compound	symmetry	case	method	result	experimental value
hexagonal intermetallic Th<sub>4</sub>Pa<sub>3</sub>Ru<sub>3</sub>	P6<sub>3</sub>mc, #186	-	r²SCAN	G 30 GPa; Young's modulus 80 GPa	-
CeGa2	Fd-3m	-	PBE	theoretical energy gap 0.00 eV	CeGa2 (AlB2 type, P6/mmm): band gap 0 eV (a metal, no gap)
TlZn4CsSb4	I4	-	r²SCAN	density ρ 6.57 g/cm3; ΔE vs. competing phases 55 meV per atom; crystal binding energy relative to isolated atoms 2.04 eV per atom; total DOS at the Fermi energy 0.51 per eV per atom	-
rhombohedral Sr<sub>3</sub>Os<sub>2</sub>O<sub>9</sub> (strontium osmium oxide)	R-3m, #166	-	PBE	net magnetization 0.00 μB/atom	-
RbEuBr3	Pnma	-	r2SCAN+rVV10	density ρ 4.31 g/cm3; ΔE vs. competing phases 30 meV per atom; crystal binding energy relative to isolated atoms 3.72 eV per atom	-
tetragonal NaMnN<sub>2</sub> (sodium manganese nitride)	I-42d, #122	-	r²SCAN	density ρ 3.46 g/cm3; ΔE vs. competing phases 98 meV per atom; crystal binding energy relative to isolated atoms 3.77 eV per atom; total DOS at the Fermi energy 0.23 per eV per atom	-
YbMn2Sb2	P-3m1	-	r²SCAN	maximum local moment m<sub>max</sub> 4.20 Bohr magnetons; magnetization 0.00 T; absolute spin polarisation at the Fermi level 0.0 %; min(E<sub>non</sub>-FM) − E<sub>FM</sub> -218 meV per magnetic atom	ordered moment 3.6 μB (trigonal CaAl2Si2-type, for Mn, neutron diffraction)
rhombohedral intermetallic Ni<sub>3</sub>Cu	R-3m, #166	u: 7.3, double counting: fixed, kelvin: 600	PBEsol+DMFT at 600 K with U = 7.3 eV and a fixed double counting, paramagnetic	E<sub>g</sub> (DMFT, paramagnetic) 0.0 eV; DFT+DMFT mass enhancement factor 1.9; electronic specific heat coefficient γ per formula unit from dynamical mean-field theory 59.4 mJ/(mol K²); maximum persistent local moment μ<sub>loc</sub> (one Cartesian component, paramagnetic DMFT) 0.3 Bohr magnetons; highest DMFT-calculated instantaneous local moment along the quantization axis 1.04 Bohr magnetons	-
cubic intermetallic Ag<sub>3</sub>Al(211)	Pm-3m, #221	-	r²SCAN	surface energy γ 1.06 J m-2	-
Gd2Ni2Sn	Immm	-	r²SCAN	density ρ 9.02 g/cm3; ΔE vs. competing phases 27 meV per atom; crystal binding energy relative to isolated atoms 4.67 eV per atom; total DOS at the Fermi energy 0.61 per eV per atom	-
monoclinic NaMn<sub>2</sub>O<sub>4</sub> (sodium manganese oxide)	Pm, #6	-	r2SCAN+U	formation energy from the elements -1.92 eV per atom	-
tetragonal Li<sub>4</sub>WO<sub>5</sub> (lithium tungsten oxide)	I4, #79	-	r2SCANh	atomic volume 8.8 Å³/atom	-
rhombohedral ordered K<sub>0.5</sub>Na<sub>0.5</sub>BF<sub>4</sub>	R32, #155	-	DD-RSH-CAM	theoretical E<sub>g</sub>^dir − E<sub>g</sub> (DD-RSH-CAM) 0.00 eV	-
Li2NiO2	Immm	temperature: 300	r2SCAN+rVV10	highest principal lattice thermal conductivity (LTC) at 300 K from an r2SCAN phonon BTE calculation 66.79 W m-1 K-1; worst-direction phonon thermal conductivity k<sub>ph</sub> at 300 K (Boltzmann transport, r2SCAN) 16.50 W m-1 K-1; ratio of largest to smallest principal lattice thermal conductivity at 300 K from the phonon Boltzmann equation at the r²SCAN level 4.05; directionally averaged lattice thermal conductivity κ<sub>l</sub> at 300 K for a monoisotopic composition (Peierls–Boltzmann equation, r2SCAN) 36.74 W m-1 K-1; mean relative spectral width of the phonon modes at 300 K from Boltzmann transport theory at the r²SCAN level 1.2 %; fractional contribution of intermode tunnelling to κ<sub>ph</sub> at T = 300 K from the phonon Boltzmann equation in r2SCAN 1 %	-
orthorhombic CsCuZn<sub>2</sub>Se<sub>3</sub> (cesium copper zinc selenide)	Ama2, #40	-	PBEsol	formation energy from the elements -0.67 eV per atom	-
cubic intermetallic LiLuIn<sub>2</sub>	Fm-3m, #225	-	r²SCAN	atomic volume 22.6 Å³/atom	-
LaTa2O6	Pmma	-	r²SCAN	formation energy from the elements -3.29 eV per atom	-
TiNbBe2	Fm-3m	-	PBE	atomic volume 13.0 Å³/atom	-
orthorhombic Li<sub>2</sub>VF<sub>4</sub> (lithium vanadium fluoride)	Imma, #74	-	r2SCAN+U	maximum local moment m<sub>max</sub> 2.23 Bohr magnetons; magnetization 0.00 T; min(E<sub>non</sub>-FM) − E<sub>FM</sub> -55.4 meV per magnetic atom	-
cubic CaMnO<sub>2</sub> (calcium manganese oxide)	Fd-3m, #227	double counting: following, kelvin: 600	PBEsol+DMFT at 600 K, paramagnetic	PM-phase electronic gap within DMFT 4.5 eV; maximum persistent local moment μ<sub>loc</sub> (one Cartesian component, paramagnetic DMFT) 4.9 Bohr magnetons; highest DMFT-calculated instantaneous local moment along the quantization axis 4.87 Bohr magnetons	-
NaSrUTe3	C2/m	-	PBE	density ρ 5.88 g/cm3; ΔE vs. competing phases 32 meV per atom; crystal binding energy relative to isolated atoms 3.77 eV per atom; total DOS at the Fermi energy 0.27 per eV per atom	-
trigonal Tl<sub>2</sub>HfF<sub>6</sub> (thallium hafnium fluoride)	P-3m1, #164	-	r2SCAN+rVV10	net magnetization 0.00 μB/atom	-
monoclinic LuFeO<sub>2</sub>(OH)<sub>2</sub>	Cc, #9	-	r2SCAN+U	net magnetization 0.00 μB/atom	-
tetragonal KNaTiF<sub>6</sub> (potassium sodium titanium fluoride)	P4/nmm, #129	-	PBEsol	formation energy from the elements -3.25 eV per atom	-
Na2CaSb2	P4/mbm	-	r2SCAN+rVV10	atomic volume 30.9 Å³/atom	-
rhombohedral BiSF	R3m, #160	-	HSE06+D3	net magnetization 0.00 μB/atom	-
hexagonal intermetallic Ti<sub>2</sub>Fe<sub>3</sub>Be	P6<sub>3</sub>/mmc, #194	-	r²SCAN	maximum local moment m<sub>max</sub> 2.02 Bohr magnetons; magnetization 0.48 T; absolute spin polarisation at the Fermi level 18 %	-
cubic ordered YMg<sub>0.5</sub>Cd<sub>0.5</sub>	Fm-3m, #225	-	r²SCAN	density ρ 4.88 g/cm3; ΔE vs. competing phases 5 meV per atom; crystal binding energy relative to isolated atoms 3.00 eV per atom; total DOS at the Fermi energy 0.92 per eV per atom	-
hexagonal intermetallic ScPdAl	P-62m, #189	-	r²SCAN	bulk modulus 117 GPa	-
HfCu2P2	P-3m1	-	r²SCAN	atomic volume 15.2 Å³/atom	-
orthorhombic ordered W<sub>0.5</sub>Mo<sub>0.5</sub>Te<sub>2</sub>	Pmn2<sub>1</sub>, #31	-	r²SCAN	formation energy from the elements -0.21 eV per atom	-
tetragonal KScO<sub>2</sub> (potassium scandium oxide)	I-42d, #122	-	r²SCAN	formation energy from the elements -2.92 eV per atom	-